Computed values

compound	symmetry	case	theory	remark	result	lab value
tantalum(IV) selenide (TaSe2)	P-6m2, no. 187	-	r²SCAN+D3(BJ)	-	volume 22.1 Å³ per atom	TaSe2 (P63/mmc): volume = 21.58 Å³/atom (diffraction)
NiRu5W2	Amm2, no. 38	+2% biaxial strain in the (001) plane, other dimensions held	DFT-LDA	-	calculated band gap 0.00 eV	-
SnCuNi3Ca2Si	P3m1, no. 156	on the lattice of Ca2Ni3CuSiGe	SOGGA	-	density of states within about 0.2 eV of the Fermi level 0.534 states/eV per atom	-
Sn3La6O2	I4/mmm, no. 139	+2.4% biaxial strain in the (001) plane, other dimensions held	BEEF-vdW	-	calculated band gap 0.00 eV	-
PtSn2Te6	P-3m1, no. 164	-1.2% biaxial strain in the (10-10) plane	rev-vdW-DF2	-	calculated band gap 0.00 eV	-
GaYH4F2	I4/mmm, no. 139	-	EV93	doubtful	hole mass (harmonic mean over directions) 0.577 m_e	-
MoLi2Se4	Fd-3m, no. 227	-	GGA-PBEsol	-	volume 22.5 Å³ per atom	-
BrI	Cmcm, no. 63	started as Cmc21	r²SCAN+D3(BJ)	-	volume 37.4 Å³ per atom	-
PtHf3S8	P-3m1, no. 164	-	HSE06+D3(BJ)	doubtful: it includes the strain energy of another functional's geometry	formation energy -1.52 eV per atom	-
RbKC2	P-1	-	r²SCAN	-	energy relative to the Pmmn order 24.95 meV/atom	-
monoclinic Cu2SiS3	-	at 5 GPa	GGA-PBEsol	-	hole mass (harmonic mean over directions) 0.547 m_e	-
Ni2PtGe4	R-3m, no. 166	-2.4% biaxial strain in the (0001) plane	GGA-PBEsol	-	volume 14.7 Å³ per atom	-
La6As3PSe2	C2/m, no. 12	-	r²SCAN	-	formation energy -2.04 eV per atom	-
NbZrSi	P-62m, no. 189	-	GGA-PBEsol	without LO-TO splitting	highest zone-center phonon frequency 425 cm⁻¹	-
GaAlIn2Ni12	I4/mmm, no. 139	-1.6% biaxial strain in the (001) plane	GGA-PBEsol	-	density of states within about 0.4 eV of the Fermi level 1.037 states/eV per atom; spin polarisation near the Fermi level -25.12 %; largest spin moment on one atom 0.309 μB; energy relative to the unstrained cell 4.055 meV/atom; mean in-plane stress, positive in tension -3.353 GPa	-
FeCs2BrF6	I4/mmm, no. 139	-	r²SCAN	-	volume 19.9 Å³ per atom	-
SnTiSe2Te2	P3m1	at 1.5 GPa	PBEsol+DMFT	-	calculated band gap 0.00 eV	-
C4H6O2Se2	P-1, no. 2	-	rVV10	-	calculated band gap 1.52 eV	-
Sc3Ga2N5	C2/m, no. 12	-	r²SCAN	-	volume 10.7 Å³ per atom	-
AlLaP2O6	R-3m, no. 166	at 15 GPa	HSE	-	calculated smallest direct gap 4.423 eV	-
molybdic anhydride-II	P21/m, no. 11	-1% biaxial strain in the (001) plane	M06	-	onset of strong absorption (10 per μm) 5.107 eV; reflectance at 589 nm 15.49 %; refractive index at 589 nm 2.298; extinction coefficient at 589 nm 0.000; refractive index at 193 nm 3.123; extinction coefficient at 193 nm 1.345	unstrained MoO3 (Pnma): refractive index = 2.3
Fe3As	Pm-3n	-	MACE-MPA-0 (machine-learned potential)	-	elastic Debye temperature 380.4 K	-
NiCr5S8	P2/m, no. 10	-	r²SCAN	-	volume 16.8 Å³ per atom	-
Pd3Ba2O5	Cmmm, no. 65	at 15 GPa	optB88-vdW	-	density of states within about 0.2 eV of the Fermi level 0.587 states/eV per atom	-